DFT results

rhombohedral N<sub>3</sub>Rb (R-3m, No. 166); DFT-r2SCAN; crystal density: 2.24 g/cm³; E<sub>coh</sub>: 3.93 eV atom⁻¹ [experiment: N3Rb (I4/mcm): density = 2.79 g/cm³]
tetragonal O<sub>4</sub>VYb<sub>2</sub> (I4<sub>1</sub>/acd, No. 142); r2SCAN+U; calculated E<sub>gap</sub>: 0.00 eV
monoclinic InKSc<sub>2</sub>Se<sub>4</sub> (P2/m, No. 10); r2SCAN+rVV10; formation enthalpy: -1.63 eV atom⁻¹
Ba2LaOsO6 (C2/m); DFT-r2SCAN; V/N: 15.8 A^3/atom
laurionite-type HIOPb; r2SCAN+rVV10; crystal density: 6.83 g/cm³; decomposition energy (negative if stable): -46 meV per atom; E<sub>coh</sub>: 3.50 eV atom⁻¹ [experiment: density = 6.827 g/cm³ (iodolaurionite, single crystal, 288 K, specific gravity)]
tetragonal CaCu<sub>2</sub>MgN<sub>2</sub> (P-4m2, No. 115); AFQMC on cohesion (against r2SCAN); AFQMC correction to the cohesive energy: -0.24 eV atom⁻¹
HfFe4Si2 (Pnnm); DFT-r2SCAN; formation enthalpy: -0.38 eV atom⁻¹
hexagonal ClHOPb (P6<sub>3</sub>mc, No. 186); r2SCAN+rVV10; calculated E<sub>gap</sub>: 3.52 eV
monoclinic Co<sub>2</sub>GeSi (P2<sub>1</sub>, No. 4); DFT-r2SCAN; net spin moment: 0.00 μ_B/atom
trigonal CrO<sub>8</sub>RbS<sub>2</sub> (P-3, No. 147); r2SCAN+U (remark: the magnetic order is undecided); largest site-resolved magnetic moment: 2.45 μ_B; magnetization: 0.21 T; magnetic energy difference ΔE = E<sub>other</sub> − E<sub>FM</sub> (lowest-energy other order): 0.0 meV per magnetic atom [experiment: saturation moment per atom = 0.25 μB (powder, 1.8 K, magnetisation against field)]
trigonal NaO<sub>6</sub>VW (P312, No. 149); DFT-r2SCAN; formation enthalpy: -2.31 eV atom⁻¹
BiSBr (Pnma); DFT-r2SCAN; formation enthalpy: -0.64 eV atom⁻¹ [experiment: formation enthalpy = -168 kJ/mol (give or take 0.02, at 298 K, from decomposition pressures)]
ZnCoMnO4 (Imma); r2SCAN+U; formation enthalpy: -1.67 eV atom⁻¹
tetragonal Ga<sub>2</sub>Se<sub>4</sub>Te (I4/m, No. 87); DFT-HSE06; calculated minimum direct band gap: 2.51 eV
BaLaCrTiO6 (F-43m); r2SCAN+U; calculated E<sub>gap</sub>: 2.14 eV
cubic CoO<sub>6</sub>Sr<sub>2</sub>Ti (Fm-3m, No. 225); DFT-r2SCAN; crystal density: 5.63 g/cm³; E<sub>coh</sub>: 5.71 eV atom⁻¹
PaGeO4 (I41/amd); DFT-r2SCAN; crystal density: 7.28 g/cm³; E<sub>coh</sub>: 6.40 eV atom⁻¹
cubic K<sub>3</sub>RbS<sub>2</sub> (Pn-3m, No. 224); DFT-r2SCAN; V/N: 35.3 A^3/atom
tetragonal Ge<sub>3</sub>Mo<sub>2</sub>Si<sub>3</sub>Ta (P4/nmm, No. 129); DFT-PBE; formation enthalpy: -0.31 eV atom⁻¹
orthorhombic GaMg<sub>2</sub>Pt<sub>2</sub> (Immm, No. 71); DFT-PBE; V/N: 17.8 A^3/atom
trigonal Cs<sub>2</sub>Se (P-3m1, No. 164); r2SCAN+rVV10; V/N: 46.2 A^3/atom
rhombohedral K<sub>3</sub>O<sub>12</sub>U<sub>4</sub> (R-3m, No. 166); r2SCAN+U (remark: the magnetic order is undecided); net spin moment: 0.16 μ_B/atom
tetragonal Nb<sub>4</sub>Rh<sub>3</sub>V (P-4m2, No. 115); DFT-PBE; net spin moment: 0.13 μ_B/atom
trigonal Cd<sub>6</sub>Cs<sub>2</sub>Te<sub>7</sub> (P-3, No. 147); r2SCAN+rVV10; crystal density: 5.84 g/cm³; decomposition energy (negative if stable): 35 meV per atom; E<sub>coh</sub>: 2.50 eV atom⁻¹